Simulation summary

LDA predicts that orthorhombic Li3RhO4 [Cmmm] (+1% equibiaxial strain in (010)) has a magnetic moment of 0.00 μB per atom. AM05 gives tetragonal Co8Al3C [P422] (lattice fixed to that of W8Al3C) a magnetic moment of 0.91 μB per atom. WC gives MnFeO3 [R3] a magnetic moment of 0.70 μB per atom. LDA (VWN) gives tetragonal FePt2Hg [P4/mmm] (lattice fixed to that of FePt2Zn) a magnetic moment of 0.83 μB per atom. BEEF-vdW predicts that cubic V3Al [Pm-3n] has a magnetic moment of 0.22 μB per atom. LDA gives trigonal NiNbTe [P3m1] (lattice fixed to that of NiSbTe) a magnetic moment of 0.00 μB per atom. PBEsol+SOC gives rhombohedral CuMoF6 [R-3] a magnetic moment of 0.12 μB per atom. r²SCAN predicts that Eu2Cu2In [Immm] has a magnetic moment of 2.84 μB per atom. HISS gives tetragonal FeIr2Cd3 [P4/mmm] (remark: not the ground state) a magnetic moment of 0.58 μB per atom. PBEsol predicts that tetragonal MnTlSn [I4mm] has a magnetic moment of 1.21 μB per atom. LDA gives tetragonal CoNiAg [I4mm] a magnetic moment of 0.71 μB per atom. PBEsol predicts that orthorhombic Ti3MnAu8 [Immm] (remark: doubtful: it relaxed to a cell whose proportions differ from the given one's by over 8%) has a magnetic moment of 0.37 μB per atom. LDA (VWN) gives full-Heusler Co2FeAl (-3% equibiaxial strain in (001)) a magnetic moment of 1.18 μB per atom. Measurements on unstrained Co2FeAl (Fm-3m) find a saturation moment per atom of 1.175 μB (polycrystal, 10 K, M-H loop). rev-vdW-DF2 predicts that cubic TiIrCo4 [F-43m] has a magnetic moment of 0.98 μB per atom. HSE06 predicts that L21 MnPd2In (+0.75% equibiaxial strain in (001)) has a magnetic moment of 1.17 μB per atom. r2SCAN+rVV10 predicts that trigonal HfCrSi2C4 [P3m1] has a magnetic moment of 0.25 μB per atom.